Calculated properties

At the GGA-PBEsol level, YCd2NbO6 in R3 (remark: without LO-TO splitting) shows a highest zone-center phonon frequency of 739 cm-1.
At the GGA-PBEsol level, molybdenum phosphide in Cmcm (with the lattice vectors of CrP) shows a lowest optical phonon at the zone centre (negative if imaginary) of 174.2 cm⁻¹.
At the GGA-PBEsol level, BrCl5Fr2Mn2 in Amm2 (uniaxial [100] strain of +2.4%, laterally clamped) (remark: not the ground state) shows a net magnetic moment of 1.00 μB/atom.
According to HSE06, Mg5STe4 in I-4m2 has a calculated smallest direct gap of 3.011 eV.
According to TM, Co5Rh in P4/mmm has a density of states within about 0.2 eV of the Fermi level of 1.070 states/eV per atom, a spin polarisation near the Fermi level of -61.91 % and a largest spin moment on one atom of 1.833 μB.
According to r²SCAN, ZrVCu2Ge4 in P4mm has a resistivity from phonons at 300 K (in the basal plane) of 26.60 μΩ cm, a resistivity from phonons at 300 K (along c) of 77.08 μΩ cm, an electron-phonon coupling constant λ of 0.232 and an electrons' mean free path at 300 K of 11.62 nm.
According to r²SCAN, ordered Sn0.25Si0.75 in Cm has a lattice constant a of 13.38 Å, a lattice constant b of 4.037 Å, a lattice constant c of 7.028 Å, a density of 3.603 g/cm³, a mean distance to the nearest neighbour of 2.415 Å and a β of the conventional cell of 99.80 °.
According to GGA-PBEsol, COTi4 in P2/m has a lowest optical phonon at the zone centre (negative if imaginary) of 176.6 cm⁻¹.
According to r²SCAN+D3(BJ), O5STi3 in P31m has a volume of 13.9 Å³/atom.
At the r²SCAN level, Bi3GaHf2 in P-4m2 ((001) plane strained biaxially by -3%) shows a strain normal to the (001) plane of 1.885 %.
According to r²SCAN+SOC, Ga2IrLuRu in I-4m2 has a volume of 17.4 Å³/atom.
At the HLE16 level, strontium titanate in P21/m (+1.5% [001] uniaxial strain) shows a mean electronic relative permittivity of 3.218 and a long-wavelength refractive index (mean over directions) of 1.794. In experiments on unstrained SrTiO3 (Pm-3m), the refractive index is 2.264 (at 2000 nm, minimum deviation in a prism). In experiments on unstrained SrTiO3 (cubic perovskite, Pm-3m), the electronic permittivity is 5.1 (single crystal, ellipsometry).
According to GGA-PBEsol, Si2SeS3 in C2 has a volume of 22.6 Å³/atom.
At the LDA level, lithium niobite (LiNbO2) ((11-20) plane strained biaxially by +2.4%) shows a calculated band gap of 1.43 eV.
According to GGA-PBEsol, LiPRuZr in F-43m (remark: doubtful) has a mean electron effective mass of 0.43 m_e.
According to optB88-vdW, Lu4S in R-3m (remark: doubtful: the cell isn't fully relaxed) has a volume of 25.5 Å³/atom.